Simulation summary

Formula  Symmetry  Case  Method  Remark  Mean atomic volume [Å³ per atom]  experimental value
tetragonal copper(II) sulphide (CuS)  P42/mmc  -0.5% uniaxial strain parallel to [110]  MACE-MPA-0 (machine-learned potential)  -  18.0  unstrained CuS (P63/mmc): volume 17.01 Å³/atom (diffraction)
rhombohedral ordered Hg0.5Zn0.5Te  R3m  -  GGA-PBE  -  32.9  -
rhombohedral Al12Dy2Mn3V2  R-3m  -  GGA-PBE  -  16.0  -
cubic HfNi4Sn  F-43m  -1% (001) biaxial strain  PET-OMAD-S (machine-learned potential)  -  13.1  -
orthorhombic ordered CdS0.8Se0.2  Imm2  -2.4% uniaxial strain parallel to [001]  GGA-PBEsol  -  25.3  -
SnGe  I-4m2  +1% biaxial strain in the (110) plane  GFN1-xTB (tight binding)  -  20.2  -
tetragonal O6RuSr2Ti  P4/mmm  -1.2% (100) biaxial strain  GGA-PBEsol  doubtful  11.7  -
tetragonal GeLa2NiO6  P4/mmm  -  GGA-PBEsol  -  11.3  -